r2SCAN+rVV10 predicts that La2O(CN2)2 (C2/c) has a volume of 13.7 Å^3/atom. In experiments on it, the volume is 13.86 Å³/atom (diffraction).